{"compound": "NbCuGe", "space_group": "Pnma", "method": "DFT-r2SCAN", "bulk modulus [GPa]": 177}
{"compound": "CaIr2O6", "space_group": "P-31m", "method": "DFT-r2SCAN", "bulk modulus [GPa]": 112}
{"compound": "AgMg2InS4", "space_group": "Pmn21", "method": "r2SCAN+rVV10", "bulk modulus [GPa]": 61}
{"compound": "Zr2GeAs3", "space_group": "P-4m2", "method": "DFT-r2SCAN", "bulk modulus [GPa]": 115}
{"compound": "L12 YPt3", "space_group": "Pm-3m", "method": "DFT-r2SCAN", "bulk modulus [GPa]": 186}
{"compound": "Li2Ca3Zn2P4", "space_group": "C2/m", "method": "r2SCAN+rVV10", "bulk modulus [GPa]": 54}
{"compound": "Sc2PbS", "space_group": "R3m", "method": "DFT-r2SCAN", "bulk modulus [GPa]": 81}
{"compound": "NaCaPt4", "space_group": "F-43m", "method": "DFT-r2SCAN", "bulk modulus [GPa]": 145}
{"compound": "Lu6MoSb2", "space_group": "P-62m", "method": "DFT-r2SCAN", "bulk modulus [GPa]": 69}
{"compound": "Li4V7O12", "space_group": "P2_1", "method": "r2SCAN+U", "bulk modulus [GPa]": 151}
{"compound": "tetradymite-type Sb2Te2Se", "space_group": "R-3m", "method": "r2SCAN+rVV10", "bulk modulus [GPa]": 31, "measured": "bulk modulus 44 GPa (powder, high-pressure X-ray diffraction)"}
{"compound": "MgHg2Se3", "space_group": "Imm2", "method": "DFT-r2SCAN", "bulk modulus [GPa]": 50}
{"compound": "PbCuAsO4", "space_group": "P-1", "method": "r2SCAN+U", "bulk modulus [GPa]": 31}
{"compound": "Mn3NiN antiperovskite", "method": "DFT-r2SCAN", "bulk modulus [GPa]": 137}
{"compound": "β-MgPd3", "space_group": "Pm-3m", "method": "DFT-r2SCAN", "bulk modulus [GPa]": 144}
{"compound": "Na2GeO3", "space_group": "Cmc2_1", "method": "DFT-r2SCAN", "bulk modulus [GPa]": 61}